Calculated properties

[r2SCAN+U] Ba₄SrFeW₂O₁₂ [#10]: energy of formation = -2.81 eV per atom
[HSE06+D3] YIrSe₃ [#62]: electronic permittivity = 12.61, lowest optical vibration at Γ = 52 cm⁻¹, highest vibration at Γ, with the longitudinal shift = 274 cm⁻¹
[r2SCAN] NaCuSiS₃ [#9]: static permittivity = 8.2
[r2SCAN+U] FeW2O6 [P-1]: computed band gap = 0.51 eV
[r2SCAN] YZrN2 [Fd-3m]: bulk modulus = 217 GPa
[r2SCAN] lanthanum tristannide [#63]: bulk modulus = 56 GPa [experiment: LaSn3 (Pm-3m): bulk modulus = 51.5 GPa (295 K, from elastic constants of the neutron phonon dispersion)]
[HSE06] CaTaSbO₆ [#149]: computed band gap = 4.80 eV
[r2SCAN+rVV10, with independent particles] La₃RuN₅ [#140]: film's extinction coefficient k at 248 nm = 1.55, film's refractive index n at 248 nm = 2.54
[HSE06] KGaSnSi₄P₂ [#156]: computed band gap = 0.36 eV
[r2SCAN+rVV10] CoIrSe₃ [#14], (102) facet, spin-restricted: work function = 5.09 eV
[r2SCAN+rVV10] LiGaGe₂P₄ [#121]: energy of formation = -0.27 eV per atom
[PBEsol] In5Se2S4 [C2/m]: volume = 23.1 Å³ per atom
[r2SCAN] pyrochlore yttrium dititanate, (331) facet: surface energy = 1.30 J/m²
[r2SCAN+rVV10] K₆Na₂LiSb₃Se₆S₆ [#42]: energy of formation = -1.01 eV per atom
[G0W0@r2SCAN] tetraindium tritelluride [#166], start: r²SCAN: lifetime of electrons at 2 eV by G0W0 = 12.3 fs, inelastic mean free path of electrons at 2 eV by G0W0 = 8.8 nm, lifetime of holes at 2 eV by G0W0 = 10.1 fs, inelastic mean free path of holes at 2 eV by G0W0 = 5.9 nm, inelastic mean free path of electrons at 5 eV by G0W0 = 2.4 nm
[HSE06] α-tin monosulfide: computed least direct gap = 1.70 eV [experiment: smallest direct gap = 1.3 eV (alpha-SnS, orthorhombic Pnma, single crystal, 300 K, spectroscopic ellipsometry)]